According to DFT (PBEsol), Cs2LiGaBr6 (space group P4/mmm) has a volume per atom of 31 Å³ per atom. At the PET-MAD-S 1.6 (machine-learned potential) level, rhombohedral Zr₂TaNb₂N₅ (space group R3m, #160) (-2.25% biaxial strain in the (0001) plane) shows a volume per atom of 11 Å³ per atom. As measured, Co (Fm-3m) has a volume of 11.13 Å³/atom (diffraction). According to SevenNet-l3i5 (machine-learned potential), face-centered cubic cobalt has a volume per atom of 11 Å³ per atom. At the DFT (PBE) level, tetragonal Hf₁₀CrSb₅ (space group I422, #97) shows a volume per atom of 21 Å³ per atom. According to DFT (PBE), BAl5N6 (space group R32) has a volume per atom of 10 Å³ per atom. At the SevenNet-l3i5 (machine-learned potential) level, trigonal W₃MoCrN₅ (space group P3m1, #156) shows a volume per atom of 10 Å³ per atom. In experiments on NaGa4 (I4/mmm), the volume is 20.17 Å³/atom (diffraction). At the MACE-MPA-0 (machine-learned potential) level, tetragonal NaGa₄ (space group I4/mmm, #139) shows a volume per atom of 21 Å³ per atom. According to PET-MAD-S 1.6 (machine-learned potential), trigonal Rb₄GaNbF₁₂ (space group P3̄m1, #164) has a volume per atom of 17 Å³ per atom. In the lab, unstrained ZnS (P63mc) shows a volume of 19.81 Å³/atom (diffraction). At the DFT (PBE) level, 24R-zinc sulphide (+3% biaxial strain in the (11-20) plane) shows a volume per atom of 21 Å³ per atom. In experiments on unstrained MoN (P63mc), the volume is 10.01 Å³/atom (diffraction). At the PET-OMAD-S (machine-learned potential) level, δ-molybdenum mononitride (space group P6₃mc, #186) (+1.2% uniaxial strain along [0001]) shows a volume per atom of 10 Å³ per atom. At the CHGNet 0.3.0 (machine-learned potential) level, orthorhombic ordered Si₀.₁₂₅Ge₀.₈₇₅ (space group Pmm2, #25) (+2% biaxial strain in the (100) plane) shows a volume per atom of 24 Å³ per atom. According to DFT (PBE), tetragonal Ni₅Zn₄Si (space group P4/mmm, #123) has a volume per atom of 12 Å³ per atom. At the PET-OMAD-S (machine-learned potential) level, monoclinic ordered Ga₀.₇₅Al₀.₂₅N (space group Cm, #8) shows a volume per atom of 11 Å³ per atom. At the DFT (PBEsol) level, rhombohedral ordered Sn₀.₁Si₀.₄Ge₀.₅ (space group R3m, #160) (-2.25% biaxial strain in the (0001) plane) shows a volume per atom of 22 Å³ per atom. According to PET-OMAD-S (machine-learned potential), orthorhombic TaCuAl (space group Amm2, #38) (at 6 GPa) has a volume per atom of 14 Å³ per atom. At the DFT (r2SCAN) level, orthorhombic Ti₃CoPd₂Ge₃ (space group Amm2, #38) (-2% uniaxial strain along [001]) shows a volume per atom of 15 Å³ per atom.